DFT (r2SCAN) predicts that AlIn3N4 in Pm, #6 (-0.75% biaxial strain in the (100) plane) has a lattice parameter a of 5.585 Å, a b lattice parameter of 3.394 Å, a c lattice constant of 5.927 Å, a density of 6.318 g/cc, an average distance from each atom to its closest neighbor of 2.015 Å and a smallest first-neighbour distance of nitrogen of 1.884 Å.

Tersoff (force field) gives SiO2 in Cmcm (-0.5% biaxial strain in the (100) plane) a volume per atom of 19.7 Å^3/atom. When unstrained SiO2 (P3221) is measured, the volume is 12.55 Å³/atom (diffraction).

GW (G0W0@PBE) gives cubic perovskite SnPbO3 in Pm-3m, #221 a calculated minimum direct band gap of 3.285 eV. In the lab, SnPbO3 (Fd-3m) shows a band gap of 2.8 eV (powder, UV-vis diffuse reflectance).

LDA+U predicts that MnCl2 in C2/m, #12 (+2.25% shear strain between [100] and [010]) has a largest local magnetic moment (spin contribution) of 4.557 μB.

r2SCAN+rVV10 predicts that IrMn3 in P63/mmc, #194 has a mean density of states in a window of roughly ±0.2 eV centred on EF of 1.028 states/eV per atom.

DFT (PBE) gives ZrMoN2 in P4/mmm an enthalpy of formation of -0.96 eV/atom.

DFT (PBEsol) predicts that zinc-blende AlN has an enthalpy of formation of -1.43 eV/atom. As measured, AlN (P63mc) has a formation enthalpy of -76.5 kcal/mol (298 K).

PBE+D3(BJ) gives an isolated sheet of SnSSe (+2.4% biaxial strain in its plane) (remark: doubtful) an electron affinity χ of 5.17 eV.

DFT (PBEsol) gives HfZnF6 in Fm-3m, #225 a volume per atom of 16.2 Å^3/atom.

SevenNet-l3i5 (machine-learned potential) gives double perovskite MoVSr2O6 (remark: not the ground state) a lowest zone-center optical phonon frequency (negative if imaginary) of -246.7 1/cm.

DFT (r2SCAN) gives ZrMnO3 in R-3, #148 a calculated minimum direct band gap of 2.898 eV.

DFT (PBE) gives AlCuNiNb in P4mm, #99 a calculated VBM–CBM gap of 0.00 eV.

DFT (PBE) gives NbW2Hf2N5 in Cm, #8 (on the lattice of Hf2Ti2NbN5) a mean density of states in a window of roughly ±0.2 eV centred on EF of 0.297 states/eV per atom.

DFT (PBEsol) gives ZnNi in Pm-3m, #221 (on the lattice of AgZn) a net magnetization of 0.00 μ_B/atom.

DFT (PBE) gives HfAl2BaO6 in R32, #155 (at 6 GPa) a volume change of -3.501 %.

DFT (PBE) predicts that VO2 in I4/m (no spin) has a total energy referenced to the ferromagnetically initialised calculation of 172.4 meV per V atom.

DFT (PBEsol) gives MgCdTe2 in P3m1 (remark: without LO-TO splitting) a highest Γ-point phonon frequency of 246 1/cm.

DFT (PBE) gives TaAlPb2O6 in Fm-3m, #225 a C44 of 107.0 GPa, a Hill-averaged Poisson ratio of 0.280, a polycrystalline longitudinal sound velocity of 5.491 km/s, a transverse sound velocity vt of the polycrystalline aggregate of 3.037 km/s and a θD from the mean sound velocity of 435.2 K.

DFT (PBEsol) predicts that Ni2Pt2Fe in Imm2, #44 has a volume per atom of 12.7 Å^3/atom.

GFN1-xTB (tight binding) gives Ga3PAs2 in Imm2 a volume per atom of 23.4 Å^3/atom.

SevenNet-0 (machine-learned potential) predicts that W4Ta2HfN7 in C2/m, #12 has a lowest zone-center optical phonon frequency (negative if imaginary) of -143.7 1/cm.

DFT (r2SCAN) gives CsCl-type AlNi a volume per atom of 11.7 Å^3/atom. In the lab, it shows a volume of 11.96 Å³/atom (diffraction).

TPSS predicts that Al2SrSi2 in P-3m1, #164 has a mean density of states in a window of roughly ±0.2 eV centred on EF of 0.131 states/eV per atom.

LAK predicts that Sn2GeSi in P-4m2 (-0.5% uniaxial strain along [110]) has a strain energy of 0.169 meV/atom and a σ_uniaxial (tensile > 0) of -0.369 GPa.

DFT (PBE) gives SnMnCs2Te4 in Fddd, #70 (+3.6% uniaxial strain along [010], other dimensions held) a harmonic mean of the directional hole effective masses of 0.412 m_0, a largest local magnetic moment (spin contribution) of 4.194 μB, a strain energy of 1.834 meV/atom and a σ_uniaxial (tensile > 0) of 0.386 GPa.

DFT (r2SCAN) predicts that Zr2PbBaO6 in Pmm2, #25 (-1.5% uniaxial strain along [001]) has a CBM effective mass of 0.69 m_0.

DFT (r2SCAN) gives BaSi6N8 in Imm2, #44 (-1% biaxial strain in the (100) plane) a calculated minimum direct band gap of 4.199 eV.

HSE06@PBE predicts that Zr2CaBaO6 in P4/mmm, #123 has a calculated VBM–CBM gap of 5.13 eV.

optB88-vdW predicts that InSbSe2Te in R3m, #160 has an enthalpy of formation of -0.33 eV/atom.

HSE03 predicts that Mg4CdS3Se2 in R3m, #160 has a calculated VBM–CBM gap of 2.98 eV.

MACE-MPA-0+D3(BJ) (machine-learned potential) gives Y4S5O in Cm a lowest zone-center optical phonon frequency (negative if imaginary) of 72.00 1/cm.

DFT (PBEsol) predicts that TaFeBa2O6 in P4/mmm, #123 (at 12 GPa) has a net magnetization of 0.32 μ_B/atom.